Simulation summary

Task: estimate the PBEsol+D3(BJ) result for La2AgAuO4 (#2).
Answer: calculated band gap 1.81 eV

Q: What does MS-PBEl give for Pd3In2Sn3 (#166) (under 10 GPa pressure)?
A: The calculated band gap is 0.00 eV.

Q: What does HISS give for FePtNi14 (#38) (under biaxial strain of -2.25% in the (100) plane)?
A: The calculated band gap is 0.00 eV.

Task: estimate the r²SCAN+D3(BJ) result for Sb2AsS2 (#12) (under biaxial strain of +1.5% in the (001) plane).
Answer: calculated band gap 0.30 eV

Q: What does DFT (LDA) give for CsKZnPb (#40)?
A: The calculated band gap is 0.32 eV.

Task: estimate the LAK result for In2WO6 (#121).
Answer: calculated band gap 2.71 eV

Task: estimate the GLLB-SC result for β-aluminum titanate (+2% strain along [001], no Poisson relaxation).
Answer: calculated band gap 5.18 eV

Q: What does DFT-HSE06 give for A15 V3Pd?
A: The calculated band gap is 0.00 eV.
Experiment gives V3Pd (Pm-3n) a band gap of 0 eV (A15, a metal, no gap).

Task: estimate the rMS-RPBEl result for Sn3GeSe4 (#13).
Answer: calculated band gap 0.00 eV

Task: estimate the B3LYP result for C2H7N3O2 (#2) (under biaxial strain of -1.2% in the (010) plane).
Answer: calculated band gap 5.43 eV

Task: estimate the vdW-DF-C09 result for La3AgN3 (P4/mmm).
Answer: calculated band gap 0.00 eV

Task: estimate the WC result for Ni3Pd2CuSn2 (#6).
Answer: calculated band gap 0.00 eV

Task: estimate the DFT-HSE06 result for spinel cadmium gallate (#227) (under 4 GPa pressure).
Answer: calculated band gap 3.51 eV
Measurements on CdGa2O4 (Fd-3m) at ambient pressure find a band gap of 3.5 eV (powder, diffuse reflectance).

Q: What does GW (G₀W₀@PBE) give for ScGaAlN3 (#156) ([0001]–[11-20] shear strain: +1.8%)?
A: The calculated band gap is 2.49 eV.

Q: What does r²SCAN+D3(BJ) give for NbW3S7Se (#156) (under biaxial strain of -0.75% in the (0001) plane)?
A: The calculated band gap is 0.00 eV.

Q: What does MN15 give for MgBeSi2As4 (I-4) (-1% biaxial strain in the (001) plane)?
A: The calculated band gap is 2.99 eV.

Task: estimate the r²SCAN+rVV10 result for Sn4C2TeSe (#187).
Answer: calculated band gap 0.00 eV

Task: estimate the HSEsol result for C7F5N (#7).
Answer: calculated band gap 4.83 eV

Q: What does r²SCAN0 give for Ba3MoS6 (#12) (remark: doubtful)?
A: The calculated band gap is 1.38 eV.

Task: estimate the DFT-HSE06 result for InYAl2N4 (#156) (under biaxial strain of -3% in the (0001) plane).
Answer: calculated band gap 2.38 eV

Task: estimate the PBEsol+DMFT result for LiMoPO (#51) (biaxially strained by +2.4% in the (100) plane, cell otherwise fixed).
Answer: calculated band gap 0.00 eV

Q: What does DFT-HSE06 give for SrCaMg4Al4N8 (#1) (under biaxial strain of +0.75% in the (001) plane)?
A: The calculated band gap is 3.51 eV.

Q: What does SCAN+rVV10 give for Zn7Se6Te (#160)?
A: The calculated band gap is 0.78 eV.

Q: What does DFT-HSE06 give for Ni2CuIn2 (#164) (under biaxial strain of +3% in the (0001) plane)?
A: The calculated band gap is 0.00 eV.

Task: estimate the DFT-r2SCAN result for LaAu6Si2 (#123) (under biaxial strain of -0.8% in the (001) plane).
Answer: calculated band gap 0.00 eV

Task: estimate the rVV10 result for Ag2MnGeS4 (#82) (moments aligned in the same direction).
Answer: calculated band gap 0.38 eV

Task: estimate the DFT-HSE06 result for Hg6STe5 (#156).
Answer: calculated band gap 0.00 eV

Q: What does rVV10 give for C5FeSe5 (#15) (under biaxial strain of +2% in the (100) plane)?
A: The calculated band gap is 1.37 eV.

Q: What does DFT-HSE06 give for orthorhombic bismuth(III) selenide (uniaxial strain ∥ [010]: +0.75%)?
A: The calculated band gap is 1.49 eV.
As measured, unstrained Bi2Se3 (phase not stated) has a band gap of 0.3 eV (bulk, approximate).

Q: What does v2-sregTM give for C14H18Cu2Cl4N2 (#12)?
A: The calculated band gap is 0.20 eV.

Task: estimate the GW (G₀W₀@PBE) result for NaNCO (R3m) (at 4 GPa).
Answer: calculated band gap 7.75 eV

Q: What does DFT-PBEsol give for In4NSb3 (Pmm2)?
A: The calculated band gap is 0.00 eV.